Ti4ZnSi7 [I-4m2] / r²SCAN / formation energy -0.51 eV/atom
C2ClGd2 [C2/c, #15] / r²SCAN / formation energy -1.07 eV/atom
Ba3Cl4F4Pb [P4mm, #99] / r²SCAN / formation energy -3.23 eV/atom
BaBiPtSb [Cmcm, #63] / r²SCAN+rVV10 / formation energy -0.84 eV/atom
CoFe3 [Cmcm, #63] / r²SCAN / formation energy -0.12 eV/atom
In2USnCl8 [P-1] / r²SCAN+rVV10 / formation energy -1.52 eV/atom
InIrY [P-62m, #189] / r²SCAN / formation energy -0.80 eV/atom
GeMg2SiSr2 [P4mm, #99] / r²SCAN / formation energy -0.56 eV/atom
Ca2Ni7P3Sc [I-4m2, #119] / r²SCAN / formation energy -0.73 eV/atom
BFeNb [Pnma, #62] / r²SCAN / formation energy -0.51 eV/atom
Ge2Rh3Sc [P63/mmc, #194] / r²SCAN / formation energy -0.84 eV/atom
thorium titanate (ThTi2O6) [C2/m, #12] / r²SCAN / formation energy -3.62 eV/atom [measured: formation enthalpy -3097 kJ/mol (298 K, oxide melt drop solution calorimetry)]
O40Sb9V11 [P-1, #2] / r²SCAN+U / formation energy -2.11 eV/atom
ScY3 [P63/mmc, #194] / r²SCAN / formation energy 0.02 eV/atom
Cu4Zn3 [Immm, #71] / r²SCAN / formation energy -0.09 eV/atom
titanium hydrogen phosphate (Ti(H2PO4)(PO4)) [P21/c, #14] / r²SCAN+rVV10 / formation energy -2.35 eV/atom
Pd4PtW [P2/m, #10] / r²SCAN / formation energy -0.09 eV/atom
As6Pa2Rb3U [C2/m, #12] / r²SCAN+rVV10 / formation energy -0.92 eV/atom
Ag3Cl7Sn [Cm, #8] / r²SCAN+rVV10 / formation energy -0.87 eV/atom
Ba5GaMg4 [P4/mmm, #123] / r²SCAN / formation energy -0.11 eV/atom
La8P3Se5 [R-3m, #166] / r²SCAN+rVV10 / formation energy -2.17 eV/atom
Pt5V [Cmmm, #65] / r²SCAN / formation energy -0.39 eV/atom
Er5Sb3 [P63/mcm, #193] / r²SCAN+rVV10 / formation energy -1.07 eV/atom
Ag3S4Te [I-42m, #121] / r²SCAN+rVV10 / formation energy 0.06 eV/atom
As2CeSr [P63/mmc, #194] / r²SCAN+rVV10 / formation energy -1.49 eV/atom
C13H9F2NO [P-1, #2] / r²SCAN+rVV10 / formation energy -0.26 eV/atom
CeNpS3 [Pnma] / r²SCAN / formation energy -2.30 eV/atom
Rb2OsO2Cl4 [I4/mmm] / r²SCAN+rVV10 / formation energy -1.54 eV/atom
AlAs2Rb3 [Ibam, #72] / r²SCAN+rVV10 / formation energy -0.64 eV/atom
BaCeS3 [Pnma] / r²SCAN+rVV10 / formation energy -2.23 eV/atom
AgCa2SbSe4 [P2/m, #10] / r²SCAN+rVV10 / formation energy -1.18 eV/atom
Cr2MoPd9 [P4/mmm, #123] / r²SCAN / formation energy -0.11 eV/atom